First-principles data

Within r2SCAN+rVV10, RbF$_3$ (space group I4$_1$/amd) is found to have a volume per atom of 17.2 A^3/atom.

Within r2SCAN meta-GGA, hexagonal CuLa3Se7Sn (space group P6_3) is found to have a volume per atom of 26.7 A^3/atom.

LaTiTaO$_6$ (space group P321) was studied in r2SCAN meta-GGA, where its volume per atom equals 13.0 A^3/atom.

Within r2SCAN+rVV10, Ir$_2$BeB$_2$ (space group I4/mmm) is found to have a volume per atom of 10.8 A^3/atom.

Within r2SCAN meta-GGA, LiTiNS (space group P4/nmm) (non-spin-polarized) is found to have a volume per atom of 15.8 A^3/atom.

When Nb6C5 (C2/m) is measured, the volume is 12.00 Å³/atom (diffraction). Nb$_6$C$_5$ (space group P3$_1$12) was studied in r2SCAN meta-GGA, where its volume per atom equals 12.2 A^3/atom.

GeP$_2$ (space group Pa-3) was studied in r2SCAN meta-GGA, where its volume per atom equals 17.7 A^3/atom.

Measurements on SrS (Fm-3m) find a volume of 27.26 Å³/atom (diffraction). Within HSE06+D3, NaCl-type SrS is found to have a volume per atom of 26.2 A^3/atom.

Within r2SCAN+rVV10, LiBiS$_2$ (space group P4/nmm) is found to have a volume per atom of 22.7 A^3/atom.

Within r2SCAN meta-GGA, Ni$_2$Po$_2$Cl (space group I4/mmm) is found to have a volume per atom of 22.0 A^3/atom.

Within r2SCAN meta-GGA, PaO$_2$(IO$_3$) (space group Pmn2$_1$) is found to have a volume per atom of 17.5 A^3/atom.

Within r2SCAN meta-GGA, Cs$_9$Mo$_6$Re$_5$O$_{40}$ (space group P1) (non-spin-polarized) is found to have a volume per atom of 20.8 A^3/atom.

Li2Mg2In (space group R-3m) was studied in DFT (PBE), where its volume per atom equals 20.6 A^3/atom.

As measured, Tl (Im-3m) has a volume of 29.25 Å³/atom (diffraction). β-Tl was studied in r2SCAN+rVV10, where its volume per atom equals 29.0 A^3/atom.

YAlC (space group Cmcm) was studied in r2SCAN+rVV10, where its volume per atom equals 17.8 A^3/atom.

Li$_2$Pt$_3$Al$_6$ (space group Immm) was studied in r2SCAN meta-GGA, where its volume per atom equals 14.7 A^3/atom.

Within r2SCAN meta-GGA, Zr$_5$RuSb$_3$ (space group P-62m) (non-spin-polarized) is found to have a volume per atom of 21.3 A^3/atom.

Mg2SnSiP4 (space group I-4) was studied in r2SCAN meta-GGA, where its volume per atom equals 22.9 A^3/atom.

Within r2SCAN meta-GGA, LiGaF$_3$ (space group P-1) is found to have a volume per atom of 12.5 A^3/atom.

Co$_3$Ge$_7$ (space group Im-3m) was studied in r2SCAN meta-GGA, where its volume per atom equals 14.4 A^3/atom.

Within r2SCAN meta-GGA, Na$_4$MgGe (space group P4/nmm) is found to have a volume per atom of 31.4 A^3/atom.

Within r2SCAN meta-GGA, Mg$_2$PtBe (space group P6$_3$/mmc) is found to have a volume per atom of 16.1 A^3/atom.

Li$_4$FeSb$_2$ (space group Cm) was studied in r2SCAN meta-GGA, where its volume per atom equals 19.0 A^3/atom.

Cs$_2$Ni$_3$S$_4$ (space group Fddd) was studied in r2SCAN meta-GGA, where its volume per atom equals 24.6 A^3/atom.

Within r2SCAN meta-GGA, Sc$_2$PtAu (space group P4/mmm) is found to have a volume per atom of 18.5 A^3/atom.

La$_3$Th (space group Pmmm) was studied in r2SCAN meta-GGA, where its volume per atom equals 35.3 A^3/atom.

Experiment gives ScRh (Pm-3m) a volume of 16.45 Å³/atom (diffraction). B2 ScRh was studied in r2SCAN meta-GGA, where its volume per atom equals 16.6 A^3/atom.

SrCuSi (space group P6$_3$/mmc) was studied in r2SCAN meta-GGA, where its volume per atom equals 22.6 A^3/atom.

NdW$_6$Si$_2$ (space group I4/mmm) was studied in r2SCAN meta-GGA, where its volume per atom equals 17.8 A^3/atom.

Experimentally, SnTaS2 (P63/mmc) has a volume of 20.49 Å³/atom (diffraction). SnTaS$_2$ (space group P6$_3$/mmc) was studied in r2SCAN meta-GGA, where its volume per atom equals 21.0 A^3/atom.

Within r2SCAN meta-GGA, CsRbYF$_5$ (space group C222$_1$) is found to have a volume per atom of 19.9 A^3/atom.

Within r2SCAN meta-GGA, AgP$_8$I (space group P-1) is found to have a volume per atom of 28.5 A^3/atom.